Within PBEsol, a neutral vacancy on the Rb sublattice (V_Rb) (site 2 of 2) in Rb2Sn2O3 (rubidium tin oxide) [R-3m] (simulation box of 28 atoms) (remark: doubtful: the moment doesn't fit the electron count, so bands are partly filled on this k-mesh) is found to have a total magnetic moment per cell of 0.748 μB and a maximum atom-resolved spin moment of 0.039 μB.
Ge-site B (B_Ge) in ilmenite-type manganese metagermanate (site fraction 1/8) was studied in PBEsol (remark: doubtful), where its total magnetic moment per cell equals 0.462 μB and its maximum atom-resolved spin moment equals 3.808 μB.
Within WC, the (001) surface plane of galena (lead(II) sulfide) [Fm-3m] (14.8 Å thick layer) (remark: doubtful: it includes the strain energy of another functional's geometry) is found to have a γ_surf of 0.3 J m⁻².
Within PBEsol, the (10-10) surface plane of Zr2TiN3 (zirconium titanium nitride) [P-3m1] (5.5 Å thick layer) is found to have a γ_surf of 2.9 J m⁻².
InGaAl2S6 (indium gallium aluminum sulfide) [R3] was studied in PET-OMat-S (machine-learned potential), where its V/N equals 19 Å^3/atom.
The (110) surface plane of zircon (ZrSiO4) (4.7 Å thick layer) was studied in PBEsol, where its γ_surf equals 1.3 J m⁻².
Within PBEsol, rock-salt niobium monocarbide [Fm-3m] is found to have an electronic DOS in a window of about ±0.2 eV centered on the Fermi energy of 0.362 states/eV per atom and an average band velocity magnitude at E_F of 8.192 10⁵ m/s.
Sn-site As (As_Sn) (next to 1 Si and 3 Sn) in SnSi2 (tin silicide) [C2/m] (25% As substitution) was studied in r2SCAN, where its cell length a equals 17.38 Å, its b lattice parameter equals 4.045 Å, its lattice parameter c equals 8.237 Å, its mean dopant-site bond length (CN = 4) equals 2.618 Å and its change in average atomic volume equals -2.912 %.
A (110)-oriented slab of manganese(II) telluride (roughly 10 Å in thickness, outermost Mn sites occupied by Cd) was studied in PBEsol, where its electronic DOS in a window of about ±0.2 eV centered on the Fermi energy equals 0.555 states/eV per atom, its spin polarization near the Fermi level equals -1.95 % and its maximum atom-resolved spin moment equals 3.803 μB.
Within PBEsol, Ti substituting for Nb in ferroelectric LiNbO3 [R3c] (1 in 8) is found to have a calculated largest gap near E_F of 3.278 eV and a calculated HOMO-LUMO gap of 0.000 eV. In the lab, undoped LiNbO3 (R3c) shows an optical gap of 3.81 eV (powder, direct allowed Tauc fit, UV-Visible Tauc plot).
Within PBE, C54-titanium disilicide (remark: doubtful: it includes the strain energy of another functional's geometry) is found to have an E_f of -0.5 eV/atom. As measured, TiSi2 (Fddd) has a formation enthalpy of -160 kJ/mol (mass spectrometry).
A sheet of InBiPCl [R3m] (3 layers) was studied in LDA (remark: doubtful), where its E_vac − E_F equals 5.8 eV.
The (110) surface of L10 CoPt [P4/mmm] (7.6 Å film) was studied in r2SCAN, where its net spin moment equals 1.3 Bohr magnetons per atom.
Within PET-OMat-S+D3(BJ) (machine-learned potential), Y2ScAlN4 (yttrium scandium aluminum nitride) [I4/mmm] (remark: doubtful: the cell and its end members may not have kept one structure) is found to have an energy of mixing ΔE_mix (reference states: YScN2 and YAlN2, both in space group P4/mmm) of 6.017 meV per atom.
An atomically thin sheet of 1T-PtSSe (2-layer-thick film) was studied in PBE (remark: doubtful), where its CBM depth below vacuum equals 5.1 eV.
Within PBE, hafnium orthosilicate(100) surface [Pmn2_1] (8.9 Å thick layer) is found to have a VBM depth below vacuum of 5.7 eV.
Within SevenNet-l3i5 (machine-learned potential), Ni2Ge [Pnma] is found to have a V/N of 12 Å^3/atom.
The (110) surface plane of VRuSi (vanadium ruthenium silicide) [F-43m] (10.0 Å thick layer) was studied in PBEsol, where its calculated energy gap equals 0.0 eV.
dinickel boride [I4/mcm] was studied in PBE+rVV10L, where its electronic DOS in a window of about ±0.2 eV centered on the Fermi energy equals 0.608 states/eV per atom.
Within PBEsol, the (11-20) surface plane of Lu-Th-Al compound LuThAl6 [P-6m2] (12.6 Å thick layer) is found to have a γ_surf of 1.5 J m⁻².
AgCuNiSn [F-43m] was studied in PBEsol, where its electronic DOS in a window of about ±0.2 eV centered on the Fermi energy equals 0.390 states/eV per atom, its average band velocity magnitude at E_F equals 8.425 10⁵ m/s, its VRH shear modulus G equals 30.36 GPa, its VRH Young's modulus equals 84.97 GPa, its C11 equals 149.8 GPa and its C12 equals 135.8 GPa.
HfVTi2Si8 [Cm] was studied in r2SCAN, where its V/N equals 14 Å^3/atom.
Within r2SCAN, Mn-site Ge (Ge_Mn) in Ir-Mn-Al compound Ir4Mn3Al [Im-3m] (site fraction 1/12) (remark: doubtful: it includes the strain energy of another functional's geometry) is found to have an energy of substitution of 0.1 eV.
A neutral single vacancy (V_Ge) in BC8 germanium (simulation box of 32 atoms) was studied in PBE, where its electronic DOS in a window of about ±0.4 eV centered on the Fermi energy equals 0.229 states/eV per atom.
Within PBE, the (100) surface plane of IrPtO4 (iridium platinum oxide) [Cmmm] (6.4 Å thick layer) is found to have an electronic DOS in a window of about ±0.2 eV centered on the Fermi energy of 0.598 states/eV per atom.
Within PBE, the (11-20) surface of RhCo [R-3m] (6.5 Å film) is found to have a net spin moment of 1.3 Bohr magnetons per atom.
WSnSe4 (tungsten tin selenide) [P-6m2] was studied in PBE+D3(BJ), where its electronic DOS in a window of about ±0.4 eV centered on the Fermi energy equals 0.301 states/eV per atom.
An atomically thin sheet of AuHO2 [Pmn2_1] (1L nanosheet) was studied in LDA, where its calculated lowest direct bandgap equals 1.571 eV.
The (11-20) surface plane of BaPtSb (barium platinum antimonide) [P-6m2] (9.1 Å thick layer) was studied in PBEsol, where its electronic DOS in a window of about ±0.2 eV centered on the Fermi energy equals 0.823 states/eV per atom.
Within PET-OMat-S (machine-learned potential), TiCuAl [P3m1] is found to have a V/N of 15 Å^3/atom.
iridium(001) surface (11.6 Å thick layer) was studied in PBE, where its γ_surf equals 2.8 J m⁻².
RbBSe3 [P21/c] was studied in PET-OMat-S (machine-learned potential), where its E_f equals -0.6 eV/atom.